Calculated properties

With r2SCAN, we obtain for BeCdZn<sub>3</sub>Se<sub>5</sub> (space group Imm2, orthorhombic) (remark: without LO-TO splitting) an ω<sub>max</sub>(Γ) of 496 cm⁻¹. Calculations on ordered PbS<sub>0.25</sub>Se<sub>0.5</sub>Te<sub>0.25</sub> (space group P4/mmm, tetragonal) ((001)-plane biaxial strain: -0.5%) with WC (remark: doubtful: the gap is so narrow that the bands may be crossed or inverted) yield a calculated lowest direct bandgap of 0.047 eV. With HSEsol, we obtain for 4H-stannic sulfide (uniaxial [11-20] strain of -3.6%, laterally clamped) a calculated lowest direct bandgap of 2.272 eV. As measured, unstrained SnS2 (P-3m1) has a smallest direct gap of 2.88 eV (optical measurement). Calculations on Ti<sub>3</sub>Ge (space group Pm-3n, cubic) with revTPSS (remark: doubtful: it includes the strain energy of another functional's geometry) yield a ΔH<sub>f</sub> of -0.50 eV atom⁻¹. Calculations on Ti<sub>2</sub>Al (space group P6<sub>3</sub>/mmc, hexagonal) with HSE06 yield an average volume per atom of 16.3 A^3/atom. Calculations on KNaZn2As2 (space group P-3m1) with PET-OMat-S (machine-learned potential) (remark: without LO-TO splitting) yield an ω<sub>max</sub>(Γ) of 234 cm⁻¹. With PBEsol, we obtain for beta-lutetium disilicate (at 8 GPa) a calculated lowest direct bandgap of 4.739 eV. As measured, Lu2Si2O7 (C2/m) at ambient pressure has an optical gap of 7.15 eV (10 K, exciton peak in synchrotron VUV luminescence excitation). Calculations on RbBrF<sub>2</sub> (space group P6<sub>3</sub>/mmc, hexagonal) with LDA yield an average volume per atom of 24.5 A^3/atom.